Computed values

## Lu3Ni6Al2 (Im-3m)
DFT-r2SCAN results
plasma energy ħω_p (r2SCAN): 2.44 eV
r2SCAN resistivity of a square wire of width 8 nm at room temperature: 78.4 uOhm cm
r2SCAN electron-phonon resistivity at 77 K in the Ziman approximation: 5.92 uOhm cm
τ_Drude(300 K): 19.7 fs
temperature coefficient of resistivity (TCR) due to electron-phonon scattering at room temperature, calculated with r2SCAN: 0.371 % per K
r2SCAN electrical resistivity anisotropy ratio (max/min): 1.00

## YMo2Fe5Co5 (P-1)
DFT-r2SCAN results
V/N: 13.3 A^3/atom

## cubic TaKO3
DD-RSH-CAM with spin-orbit coupling results
calculated bandgap energy: 4.43 eV
measured: band gap 3.5 eV (powder, diffuse reflectance)

## CuAg2AsS4 (#7), temperature: 300
r²SCAN+rVV10 results
κL along c at room temperature (r2SCAN-BTE): 0.44 W m-1 K-1

## zinc manganese chromium sulfide (ZnMnCr4S8) (#216), temperature: 300
Boltzmann equation in r²SCAN results
remark: without scattering by spins
mean phonon thermal conductivity at room temperature calculated with the r2SCAN functional: 17.31 W m-1 K-1
lattice contribution to the thermal conductivity along the least conducting axis at room temperature, calculated by solving the BTE with the r²SCAN functional: 17.31 W m-1 K-1
κL anisotropy (max/min) at room temperature from the r²SCAN phonon BTE: 1.00

## τ-AlMn
time-dependent r²SCAN results
energy loss at the strongest EEL peak by time-dependent density functional theory: 17.8 eV

## calcium aluminum germanide (Ca2Al3Ge) (#8)
DFT-r2SCAN results
bandwidth of hyperbolic dispersion: 0.00 eV
chroma C*: 7
lightness in CIE L*a*b* colour space: 77
a* (CIE 1976 L*a*b*): -1
b*: -7
minimum ħω_p over polarizations: 2.98 eV

## Be2PN3 (#36)
DFT-r2SCAN results
ρ: 3.23 g/cc
E_hull (compound itself excluded from the hull): -164 meV per atom
E_coh: 5.39 eV per atom

## chalcopyrite ZnGeAs2
derived from first-order quasi-harmonic phonons in HSE06 (with r²SCAN's k-mesh correction) results
relaxation strength for thermoelastic damping at room temperature from HSE06: 5.19 parts per thousand

## indium sulfide (InS) (#194), carriers: holes
PBEsol, with HSE06's band energies results
ρ_acoustic/ρ_total for holes, to the nearest 5%: 5 %
hole density-of-states effective mass (HSE06 bands): 1.25 mₑ

## Ca2Mn3O8 (C2/m)
DFT-HSE06 results
remark: without scattering by spins
BTE-calculated a-axis lattice thermal conductivity κL at room temperature at the HSE06 level: 12.81 W m-1 K-1
HSE06-BTE κl ∥ b at room temperature: 17.98 W m-1 K-1
c-axis lattice thermal conductivity at room temperature from the Boltzmann transport equation with HSE06: 21.18 W m-1 K-1
mean lattice contribution to the thermal conductivity at room temperature with all elements monoisotopic (Boltzmann equation, HSE06): 17.18 W m-1 K-1
lattice thermal conductivity along the most conductive direction at room temperature from the Boltzmann transport equation with HSE06: 21.20 W m-1 K-1

## MnMgSiO4(001) slab (#74)
DFT-r2SCAN results
surface energy: 0.55 J/m2

## Na3Cd2In9 intermetallic (#71), (121)-oriented surface
r²SCAN+rVV10 results
remark: perhaps lowered by a distortion
surface energy: 0.66 J/m2

## EuGaSn intermetallic (#194)
DFT-r2SCAN results
ρ: 7.04 g/cc
E_hull (compound itself excluded from the hull): -37 meV per atom
E_coh: 3.43 eV per atom
electronic density of states at the Fermi level N(EF): 0.22 per eV per atom

## strontium dysprosium molybdenum oxide (Sr2DyMoO6) (#14)
r²SCAN+rVV10 results
remark: 4f moments left out; the magnetic order is undecided
net magnetization: 0.10 μB per atom

## Nb4W3Mo2 (P-3m1)
r²SCAN, for the best-conducting or the mean polarisation results
remark: above a zero of ε1 at 3.56 eV that is too damped to count
lowest plasmon energy (best-conducting or mean polarization): 14.70 eV